DFT results

MS2 predicts that tetragonal GeO4Zr [P-4m2] (remark: doubtful: it includes the strain energy of another functional's geometry) has a heat of formation of -2.47 eV atom⁻¹.
Experimentally, CuS2Sb (Pnma) has a volume of 20.70 Å³/atom (diffraction). DFT-r2SCAN predicts that rhombohedral CuS2Sb [R3m] has a volume of 21.9 Å³ per atom.
SevenNet-l3i5+D3(BJ) (machine-learned potential) gives hexagonal AlBe2ClN2 [P-6m2] (remark: without LO-TO splitting) a highest phonon wavenumber at q = 0 (without LO–TO splitting) of 937 cm-1.
Measurements on As2Be2Ca (P-3m1) find a = 3.876 Å (Guinier powder X-ray diffraction). DFT-r2SCAN predicts that trigonal As2Be2Ca [P-3m1] has a cell parameter a of 3.879 Å, a unit cell dimension c of 6.798 Å, a crystal density of 3.898 g/cm³ and an avg. NN distance rNN of 2.452 Å.